PW91 predicts that fluorite-type PtGa2 (Fm-3m) has an average DOS within approximately ±0.2 eV of the Fermi level of 0.440 states/eV per atom and an average band velocity magnitude at EF of 9.312 10⁵ m/s.
DFT (PBEsol) gives zinc-blende indium antimonide (No. 216) a formation energy of -0.08 eV/atom. When it is measured, the formation enthalpy is -30.5 kJ/mol, or -0.158 eV/atom (zincblende, 300 K).
DFT (PBE) predicts that layered lithium cobalt oxide has a V/N of 8.3 A^3/atom. When it is measured, the volume is 8.04 Å³/atom (298 K, diffraction).
PET-OMAD-S (machine-learned potential) gives Li3Ag (No. 221) a K0 of 25 GPa.
DFT (PBEsol) predicts that Cu2RhPt (I4/mmm) (remark: without LO-TO splitting) has a maximum zone-center phonon frequency (no LO-TO splitting) of 257 cm^-1.
DFT (PBEsol) predicts that zinc-blende gallium antimonide (-1% biaxial strain in the (110) plane) has a V/N of 28.1 A^3/atom.
RPBE predicts that fluorite-type lead fluoride has a V/N of 19.0 A^3/atom. In the lab, it shows a volume of 17.38 Å³/atom (diffraction).
PET-OMAD-S (machine-learned potential) predicts that Y2ScInN4 (No. 99) has a lowest ω_opt(Γ) (< 0 if imaginary) of 83.94 cm^-1.
DFT (LDA) predicts that Ti2ScN (No. 194) has an average DOS within approximately ±0.2 eV of the Fermi level of 1.117 states/eV per atom.
DFT (PBEsol) gives t-zirconia (+3% biaxial strain in the (001) plane, other dimensions held) a mean nearest-neighbour distance of 2.101 angstrom, a minimum first-shell coordination distance d_min of O of 2.101 angstrom and a maximum first-shell bond length around oxygen of 2.101 angstrom.
MS2 gives YRh3Al (No. 221) an average DOS within approximately ±0.2 eV of the Fermi level of 0.861 states/eV per atom.
DFT (PBEsol) predicts that AlBAs2 (P-4m2) has a lattice parameter a of 3.648 angstrom, a lattice parameter c of 5.420 angstrom, a ρ_calc of 4.319 g/cm3, a mean nearest-neighbour distance of 2.216 angstrom, a minimum first-shell coordination distance d_min of As of 2.153 angstrom and a maximum first-shell bond length around arsenic of 2.404 angstrom.
LAK gives tantalum (Ta) (No. 229) a V/N of 19.0 A^3/atom. In experiments on it, the volume is 18.06 Å³/atom (diffraction).
DFT (PBEsol) gives Cd3SnTe4 (No. 123) a K0 of 54 GPa.
GLLB-SC predicts that GaAl2N3 (I-4m2) has a theoretical electronic band gap of 5.09 eV. In the lab, GaAl2N3 (alloy, P63mc) shows a band gap of 4.87 eV (film, optical transmittance and reflectance).
DFT (PBEsol) predicts that GeSi3 (No. 156) (-1% uniaxial strain along [0001]) has a polycrystalline transverse sound velocity of 4.306 km/s and a ΘD (elastic) of 519.3 K.